Calculated properties

| crystal | symmetry | system | lab value | functional | remark | result |
|---|---|---|---|---|---|---|
| CsCl-type rubidium iodide | - | +1% biaxial strain in the (001) plane | RbI (Fm-3m): highest zone-centre phonon 76 cm⁻¹ (film, far-infrared transmission) | PBE | without LO-TO splitting | highest-frequency Γ mode without LO–TO splitting 55 cm⁻¹ |
| ScLaBiFeO₆ | #146 | - | - | PBEsol | doubtful | directional harmonic mean hole mass ⟨1/mh*⟩⁻¹ 5.411 m₀ |
| hcp silver | - | - | - | AM05 | - | density of states within about 0.2 eV of the Fermi energy 0.279 states/eV per atom; avg. Fermi velocity vF 12.86 10⁵ m/s |
| Ba2BiTaO6 | Pmm2 | on the lattice of Pb2BiTaO6 | - | rev-vdW-DF2 | doubtful | directional harmonic mean hole mass ⟨1/mh*⟩⁻¹ 1.164 m₀ |
| CuAu-I ordered InGaAs₂ | - | - | - | MACE-MPA-0 (machine-learned potential) | - | elastic modulus C44 36.39 GPa; polycrystalline Poisson's ratio ν (Hill average) 0.307; Vickers hardness HV from an empirical formula 3.714 GPa; longitudinal acoustic velocity (polycrystalline average) 4.131 km s⁻¹; polycrystalline shear wave velocity 2.178 km s⁻¹; elastic Debye temperature θD 242.3 K |
| CuCrS2 | R3m | -1% biaxial strain in the (0001) plane | unstrained CuCrS2 (R3m): volume 16.35 Å³/atom (diffraction) | MACE-MPA-0 (machine-learned potential) | - | volume per atom 16.4 Å^3/atom |
| CsCl | Pm-3m | -4.5% biaxial strain in the (110) plane | CsCl (Pm-3m): highest zone-centre phonon 101 cm⁻¹ (film, far-infrared transmission) | PET-OMAD-S (machine-learned potential) | without LO-TO splitting | highest-frequency Γ mode without LO–TO splitting 136 cm⁻¹ |
| palladium ruthenium silicide (PdRu₃Si₄) | #38 | on the lattice of PdNi3Si4 | - | r2SCAN | - | density of states within about 0.2 eV of the Fermi energy 0.613 states/eV per atom |